formula	space group	system	theory	remark	mean atomic volume [Å3/atom]	lab value
GeSi4	R-3m	-	DFT-PBE	-	21	-
Au3In2Ag	C2/m	-	DFT-PBEsol	-	19	-
Hf4NbN5	R-3m	-	MACE-MPA-0 (machine-learned potential)	-	12	-
MoMn3Cu2C	Fd-3m	-	DFT-PBE	-	12	-
MgCd2O3	P3m1	-	LDA+U	-	14	-
ordered Na0.5Li0.5Te	P6_3/mmc	biaxial ε_∥ = -0.75%, (0001) plane	DFT-PBEsol	-	27	-
B2NP	R3m	-	GFN1-xTB (tight binding)	-	9	-
Ti2CSe2	I4/mmm	-	rVV10	-	20	-
MgFeO3	R-3	-	DFT-PBE	-	10	-
LiAg2Sb	Fm-3m	-	DFT-PBEsol	-	18	-
NbRu	R-3m	-	PET-MAD-S 1.6 (machine-learned potential)	doubtful: it relaxed to a cell whose proportions differ from the given one's by over 8%	16	NbRu (P4/mmm): volume 15.88 Å³/atom (diffraction)
SiGe	Pm	-	DFT-PBE	-	22	-
ScTaO4	Cmc2_1	uniaxial strain ∥ [010]: +1.5%	SevenNet-0 (machine-learned potential)	-	13	-
lonsdaleite (C)	P6_3/mmc	biaxial ε_∥ = +1%, (0001) plane	DFT-PBEsol	-	6	unstrained C (P63/mmc): volume 5.66 Å³/atom (diffraction)
Cu4In7Sn	P-43m	-	DFT-PBE	-	22	-
ordered SrZr0.5Hf0.5O3	P4/mmm	-	MACE-MPA-0 (machine-learned potential)	-	14	-
InBPAs	R3m	-	DFT-PBE	-	20	-
antiperovskite Sc3InN	Pm-3m	-	CHGNet 0.3.0 (machine-learned potential)	-	18	volume 17.60 Å³/atom (diffraction)
Sc2O2Se	I4/mmm	at a pressure of 6 GPa	DFT-PBEsol	-	14	-
PbHfO2S	P4/mmm	-	DFT-PBEsol	-	17	-
PtPdTe4	P2/m	biaxial ε_∥ = +2%, (001) plane	PET-MAD-S 1.6 (machine-learned potential)	-	27	-
Li2TaNbO6	R3	-1.2% biaxial strain in the (0001) plane	PET-OMAD-S (machine-learned potential)	-	10	-
tetradymite-type Sb2SeTe2	R-3m	-	r²SCAN+D3(BJ)	-	31	volume 30.32 Å³/atom (302 K, diffraction)
Mg6ZnO7	C2/m	biaxial ε_∥ = +1%, (100) plane	SevenNet-l3i5 (machine-learned potential)	-	10	-
klockmannite CuSe	-	-	DFT-PBE	-	21	volume 19.31 Å³/atom (diffraction)
Sn3Ge2	R-3m	-	GFN1-xTB (tight binding)	-	19	-
TaW3	Ama2	uniaxial strain ∥ [001]: +2.25%	EAM (force field)	-	17	-
ordered InP0.6As0.4	I-4m2	-	PET-OMAD-S (machine-learned potential)	-	27	-
low quartz (SiO2)	-	biaxial ε_∥ = +2.4%, (0001) plane	Tersoff (force field)	-	14	unstrained SiO2 (P3221): volume 12.57 Å³/atom (diffraction)
wurtzite InAs	-	-	DFT (LDA)	-	28	InAs (F-43m): volume 27.79 Å³/atom (diffraction)
Al8P3As5	Cm	Cm order with 50% unlike pairs	PET-MAD-S 1.6 (machine-learned potential)	-	22	-
CdSiAs2	P3m1	at 2 GPa	DFT (LDA)	-	23	-